Simulation summary

Q: What does optB86b-vdW give for NaLi5H4At2 (C222)?
A: The computed band gap is 3.06 eV.

Task: estimate the DD-PBE0 result for dehydroxylated pyrophyllite (Al2Si4O11) (P-1).
Answer: computed band gap 8.67 eV

Task: estimate the DFT-PBEsol result for hexagonal CoGe (P6/mmm, no. 191).
Answer: density of states within about 0.2 eV of the Fermi level 0.449 states/eV per atom

Task: estimate the DFT-HSE06 result for cubic Y6InSnC2 (Fm-3m, no. 225).
Answer: volume 23.4 Å³/atom

Q: What does DFT-r2SCAN give for tetragonal PdPt2Cu (P4/mmm, no. 123)?
A: The volume is 14.3 Å³/atom.

Q: What does DD-PBE0 give for tetragonal BAl4As4Sb (I-4m2, no. 119)?
A: The computed band gap is 0.87 eV.

Q: What does r2SCAN+rVV10 give for zincblende MgS?
A: The volume is 22.4 Å³/atom.
In the lab, MgS (Fm-3m) shows a volume of 17.61 Å³/atom (diffraction).

Q: What does DD-r2SCANH give for CdZn3Se4 (P-4m2)?
A: The computed smallest direct gap is 2.364 eV.
In the lab, CdZn3Se4 (alloy, F-43m) shows a band gap of 2.46 eV (film, 15 K, photoluminescence).

Task: estimate the WC result for Na4AuIBrCl (P2/m).
Answer: mean electron mass 0.33 m_e

Q: What does PET-OMAD-S (machine-learned potential) give for monoclinic In4AlSb3P2 (Cm, no. 8) (-0.5% biaxial strain in the (001) plane)?
A: The energy relative to the unstrained cell is 0.333 meV/atom and the mean in-plane stress, positive in tension is -0.360 GPa.

Task: estimate the DFT-r2SCAN result for ZnAt2 (I-42d).
Answer: volume 41.8 Å³/atom

Q: What does DFT-PBEsol give for NiAs-type SnCu (-1% biaxial strain in the (0001) plane)?
A: The volume is 18.1 Å³/atom.
In experiments on unstrained SnCu (P63/mmc), the volume is 19.33 Å³/atom (diffraction).

Task: estimate the DFT-PBEsol result for scheelite SrWO4 (-0.8% uniaxial strain along [110]).
Answer: static permittivity 9.5
In experiments on unstrained SrWO4 (I41/a), the static permittivity is 8.6 (powder, microwave permittivity measurement).

Q: What does DFT-HSE06 give for Rh5Pt (P4/mmm) (remark: doubtful: it includes the strain energy of another functional's geometry)?
A: The energy of formation is 0.00 eV/atom.

Q: What does r2SCAN+SOC give for trigonal GaGeSb (P-3m1, no. 164)?
A: The density of states within about 0.2 eV of the Fermi level is 0.044 states/eV per atom.

Q: What does DFT-r2SCAN give for fergusonite LuNbO4 (+2.4% uniaxial strain along [100]) (remark: without LO-TO splitting)?
A: The top optical phonon is 801 cm-1.